Simulation summary

Q: What does PET-MAD-S 1.6+D3(BJ) (machine-learned potential) give for HfSnCl8 [P2] (-4.5% uniaxial strain along [100])?
A: The volume is 26.6 Å³/atom.

Q: What does PBE+D3(BJ) give for V2Sn3S8Se2 [P3m1]?
A: The volume is 20.7 Å³/atom.

Q: What does PET-OMat-S+D3(BJ) (machine-learned potential) give for rhombohedral Hf3N8Si3 [No. 166]?
A: The volume is 10.7 Å³/atom.

When WP2 (C2/m) at ambient pressure is measured, the volume is 14.60 Å³/atom (diffraction).
Task: estimate the PBE result for monoclinic WP2 (tungsten diphosphide) [No. 12] (at 3 GPa).
Answer: volume 14.6 Å³/atom

Q: What does PBE give for orthorhombic CN2Zr3 [No. 71]?
A: The volume is 12.5 Å³/atom.

Task: estimate the PET-OMAD-S (machine-learned potential) result for hexagonal Mo3N4W [No. 186] (at 5 GPa).
Answer: volume 9.7 Å³/atom

Task: estimate the PET-OMAD-S+D3(BJ) (machine-learned potential) result for monoclinic MoS4W [No. 12] (at 3 GPa).
Answer: volume 15.8 Å³/atom

Q: What does MACE-MPA-0 (machine-learned potential) give for rhombohedral Al2PSb [No. 160]?
A: The volume is 24.7 Å³/atom.

Q: What does PBE give for monoclinic Al2GaInO6 [No. 8] (+0.5% biaxial strain in the (001) plane)?
A: The volume is 11.2 Å³/atom.

Q: What does LDA give for TaNb3Co8 [P-4m2] (-1% biaxial strain in the (001) plane)?
A: The volume is 11.8 Å³/atom.

Q: What does PBE give for Cu2AgZn [Fm-3m]?
A: The volume is 14.1 Å³/atom.

Q: What does PBEsol give for cubic CsI6RbSn [No. 216] (+2.25% uniaxial strain along [111])?
A: The volume is 42.9 Å³/atom.

Q: What does PBE give for trigonal Co2RuSi6 [No. 164]?
A: The volume is 13.6 Å³/atom.

Experimentally, unstrained PbBr2 (Pnma) has a volume of 30.32 Å³/atom (diffraction).
Q: What does LDA give for orthorhombic PbBr2 (plumbous bromide) [No. 64] (+1% biaxial strain in the (001) plane)?
A: The volume is 33.3 Å³/atom.

In the lab, unstrained ClNa3O (Pm-3m) shows a volume of 18.18 Å³/atom (diffraction).
Q: What does r2SCAN give for antiperovskite ClNa3O (-2% biaxial strain in the (001) plane)?
A: The volume is 17.2 Å³/atom.

Q: What does LDA give for Pb2ZnBr6 [I4/mmm]?
A: The volume is 26.2 Å³/atom.

Experimentally, CsI (Pm-3m) at ambient pressure has a volume of 47.62 Å³/atom (diffraction).
Task: estimate the LDA result for B2 caesium iodide (at 3 GPa).
Answer: volume 38.3 Å³/atom

Task: estimate the PBE result for tetragonal La3Ni4Si4Sm [No. 99].
Answer: volume 19.7 Å³/atom

Q: What does PET-MAD-S 1.6+D3(BJ) (machine-learned potential) give for Al3ScN4 [P-43m] (-1.6% uniaxial strain along [110])?
A: The volume is 11.2 Å³/atom.

Task: estimate the r2SCAN result for orthorhombic Al2InN3 [No. 36].
Answer: volume 11.9 Å³/atom

Q: What does PBEsol give for tetragonal La2CH2 [No. 119] (at 2 GPa)?
A: The volume is 23.6 Å³/atom.

Experiment gives LaNbO4 (C2/c) a volume of 13.85 Å³/atom (diffraction).
Q: What does PBE give for tetragonal LaNbO4 (lanthanum orthoniobate) [No. 115]?
A: The volume is 12.8 Å³/atom.

Q: What does r2SCAN give for CaCdGeP2 [P63mc] (+1% uniaxial strain along [11-20])?
A: The volume is 23.4 Å³/atom.

Q: What does LDA give for monoclinic CuRuTi2 [No. 11]?
A: The volume is 13.9 Å³/atom.

Q: What does TPSS give for hexagonal NiRu2 [No. 189]?
A: The volume is 12.6 Å³/atom.

Task: estimate the PBE result for AuCu9Ga2 [P3m1].
Answer: volume 13.5 Å³/atom

In experiments on InSb (F-43m), the volume is 34.12 Å³/atom (diffraction).
Q: What does PBE give for wurtzite indium monoantimonide?
A: The volume is 36.5 Å³/atom.

In experiments on Be2C (Fm-3m), the volume is 6.77 Å³/atom (diffraction).
Q: What does PBE give for Be2C [Fm-3m]?
A: The volume is 6.8 Å³/atom.

Task: estimate the revPBE result for LuYO3 [P3m1].
Answer: volume 13.4 Å³/atom

Task: estimate the PBE result for tetragonal FeMnNi9Pd [No. 99].
Answer: volume 11.6 Å³/atom

When unstrained Te (P3121) is measured, the volume is 33.94 Å³/atom (diffraction).
Task: estimate the PBEsol result for trigonal tellurium (+2.4% uniaxial strain along [1-100]).
Answer: volume 32.1 Å³/atom

Q: What does GFN1-xTB (tight binding) give for orthorhombic SiSn [No. 51] (-3% uniaxial strain along [010])?
A: The volume is 26.7 Å³/atom.